Simulation summary

According to PBEsol, orthorhombic FeSO₄ (Pnma) has a lattice constant a of 8.685 Å, a lattice constant b of 6.706 Å and a lattice constant c of 4.812 Å. Experiment gives it a = 8.704, b = 6.801, c = 4.787 Å (293 K, diffraction, on the paper's own axes).
At the vdW-DF2 level, pyrite-type PtSb₂ shows a lattice constant a of 6.815 Å. In the lab, PtSb2 (Pa-3) shows a = 6.43 Å (powder X-ray diffraction with silicon standard).
According to HSEsol, orthorhombic NaAsSe₂ (Pbca) has a lattice constant a of 5.763 Å, a lattice constant b of 24.201 Å and a lattice constant c of 11.923 Å. Experiment gives NaAsSe2 (Pbca) a = 5.83, b = 24.27, c = 11.82 Å (diffraction, on the paper's own axes).
At the r2SCAN level, crednerite CuMnO₂ shows a lattice constant a of 5.595 Å, a lattice constant b of 2.872 Å, a lattice constant c of 5.872 Å and a cell angle β of 103.89 degrees. Experiment gives it a = 5.592, b = 2.883, c = 5.892 Å (on the paper's own axes).
According to PBEsol, beta-BeI₂ has a lattice constant a of 12.415 Å and a lattice constant c of 21.068 Å. When BeI2 (I41/acd) is measured, a = 12.19, c = 21.325 Å (diffraction).
At the r2SCAN level, cubic ZrW₂O₈ (P2₁3) shows a lattice constant a of 9.210 Å. In experiments on it, a = 9.155 Å (302 K, diffraction).
According to B3LYP, B1 LiBr has a lattice constant a of 5.570 Å. Experiment gives LiBr (Fm-3m) a = 5.49 Å (NaCl structure, x-ray diffraction).
At the r²SCANh level, zinc blende BeS shows a lattice constant a of 4.867 Å. Experiment gives BeS (F-43m) a = 4.862 Å (zinc blende).
At the revTPSS level, RbTiO(PO4) (Pna21) shows a lattice constant a of 13.046 Å, a lattice constant b of 6.548 Å and a lattice constant c of 10.618 Å. Measurements on RbTiO(PO4) (Pna21) find a = 12.963, b = 6.503, c = 10.562 Å (293 K, diffraction, on the paper's own axes).
At the vdW-DF2 level, cubic Co₂VGa (Fm3̄m) shows a lattice constant a of 5.890 Å. Measurements on it find a = 5.782 Å (diffraction).
According to PBEsol, C1b MnNiSb has a lattice constant a of 5.821 Å. Experimentally, it has a = 5.927 Å.
According to PBEsol, tongbaite (Cr₃C₂) has a lattice constant a of 5.422 Å, a lattice constant b of 2.761 Å and a lattice constant c of 11.352 Å. As measured, it has a = 5.533, b = 2.829, c = 11.472 Å (diffraction, on the paper's own axes).
At the vdW-DF2 level, monoclinic NaSb (P2₁/c) shows a lattice constant a of 6.997 Å, a lattice constant b of 6.447 Å, a lattice constant c of 12.864 Å and a cell angle β of 117.23 degrees. In experiments on NaSb (P21/c), a = 6.8, b = 6.34, c = 12.48 Å (experimental cell quoted from Crystal Structures 1, on the paper's own axes).
At the B3LYP level, Ti2SnC MAX phase (P63/mmc) shows a lattice constant a of 3.184 Å and a lattice constant c of 13.888 Å. When Ti2SnC (P63/mmc) is measured, a = 3.163, c = 13.675 Å.
At the rev-vdW-DF2 level, monoclinic Ga₄SnS₇ (Pc) shows a lattice constant a of 7.301 Å, a lattice constant b of 6.389 Å, a lattice constant c of 12.488 Å and a cell angle β of 106.73 degrees. Experiment gives it a = 7.269, b = 6.361, c = 12.408 Å (293 K, X-ray diffraction, on the paper's own axes).
At the revPBE+D3 level, cubic LaTi₂Al₂₀ (Fd3̄m) shows a lattice constant a of 14.453 Å. Measurements on LaTi2Al20 (Fd-3m) find a = 14.771 Å (298 K, diffraction).